Calculated properties

BSCl (P2₁/m)
functional: evGW@r2SCAN
calculated Eg^dir: 5.116 eV

Te (P3₁21), 1.5 GPa
functional: DFT-HSE06
calculated Eg^dir: 0.600 eV
experimental value: Te (P3121) at ambient pressure: band gap = 0.33 eV

CsIn₃Br₄ (Cmmm), with the lattice vectors of TlIn₃Br₄
functional: DFT-r2SCAN
calculated Eg^dir: 1.792 eV

Al2BAs2Sb (Imm2), on the lattice of Ga2BAs2Sb
functional: r2SCAN-L
calculated Eg^dir: 1.655 eV

TeSe₃O (P1), ε_biax = +2% in the (010) plane
functional: DFT-r2SCAN
calculated Eg^dir: 1.593 eV

γ-Si₃N₄ (Fd3̄m), ε_biax = +2% in the (111) plane
functional: sX-LDA
calculated Eg^dir: 4.041 eV
strain energy: 17.54 meV atom⁻¹
mean in-plane stress σ∥ (positive = tensile): 17.51 GPa
experimental value: unstrained Si3N4 (c (cubic), Fd-3m): band gap = 4.8 eV

CsBe4P3 (P4/mmm)
functional: DFT-PBEsol
calculated Eg^dir: 0.763 eV

Cd₂HgMgS₄ (Pmm2)
functional: evGW0@r2SCAN
calculated Eg^dir: 2.129 eV

Li6PO5Cl (F-43m)
functional: DFT-r2SCAN
calculated Eg^dir: 6.310 eV

KLiCdSe2 (I-4m2), on the lattice of KLiMgSe2
functional: GW (G0W0@r2SCAN)
calculated Eg^dir: 2.793 eV

Rb₂GeF₂Cl₄ (I4/mmm), with the lattice vectors of Cs₂GeF₂Cl₄
functional: DFT (LDA)
calculated Eg^dir: 2.888 eV

InMoO4F (C2/m), +3% uniaxial strain along [001]
functional: DD-r2SCANH
calculated Eg^dir: 7.491 eV

SnGeSi₄ (Imm2), 2 GPa
functional: M05-2X
calculated Eg^dir: 2.653 eV

Hg₄BeS₄Se (R3m)
functional: DFT-HSE06
calculated Eg^dir: 0.792 eV
reciprocal of the direction-averaged inverse hole effective mass: 0.218 m_0

BeZn₃S₂Se₂ (Cmm2), ε_biax = +0.5% in the (001) plane
functional: DFT-HSE06
calculated Eg^dir: 3.261 eV

Li2Ga2S3Se (C2)
functional: DD-r2SCANH
calculated Eg^dir: 4.658 eV

Li₂PtO₃ (C2/m), +2.25% strain applied along the [100] axis
functional: DFT-r2SCAN
calculated Eg^dir: 2.445 eV
experimental value: unstrained Li2PtO3 (C2/m): band gap = 2.3 eV (UV-visible reflectance)

MgCd₂Se₃ (Cmc2₁), ε_biax = +1% in the (001) plane
functional: LAK
calculated Eg^dir: 2.089 eV

In₂TeS (Pmn2₁), +2% strain applied along the [001] axis
functional: DFT-HSE06
calculated Eg^dir: 1.911 eV

hexagonal WSi₂, -0.8% strain applied along the [112̄0] axis
functional: M06-HF
calculated Eg^dir: 5.815 eV

Sr2ZnO2Br2 (C2/m), -1% biaxial strain in the (100) plane
functional: r2SCAN+D3(BJ)-ATM
calculated Eg^dir: 4.462 eV

GaSF (R3m), 4 GPa
functional: rVV10
calculated Eg^dir: 3.047 eV

BiGaO3 (R3c)
functional: DFT-HSE06
calculated Eg^dir: 4.465 eV

LaAgOS (Cmme)
functional: HISS+SOC
calculated Eg^dir: 3.159 eV

NaAlSe2 (C2), +2.4% uniaxial strain along [010], other dimensions held
functional: RS-DDH
calculated Eg^dir: 5.080 eV

MgCd3Te4 (P3m1)
functional: GW (G0W0@PBE)
calculated Eg^dir: 1.778 eV

MgZn₄Se₅ (I4̄m2), ε_biax = -4.5% in the (001) plane
functional: LDA+U
calculated Eg^dir: 1.605 eV

NaCdIrH6 (F-43m)
functional: DSH
calculated Eg^dir: 6.043 eV

GaN (P4₂/mnm)
functional: DFT-HSE06
calculated Eg^dir: 3.193 eV
experimental value: GaN (P63mc): band gap = 3.3 eV (298 K)

Ga₂SeTe₂ (Cc), (010)-plane biaxial strain: -1.5%, cell clamped out of plane
functional: sX-LDA
calculated Eg^dir: 1.586 eV
experimental value: unstrained Ga2SeTe2 (defect zincblende with ordered vacancy planes, F-43m): band gap = 1.22 eV (optical transmission and reflectance)

In₃Ga₅P₂As₆ (R3m), 3 GPa
functional: r2SCANh+SOC
calculated Eg^dir: 0.883 eV

Y₂GeBr₂ (R3̄m)
functional: rMGGAC
calculated Eg^dir: 0.969 eV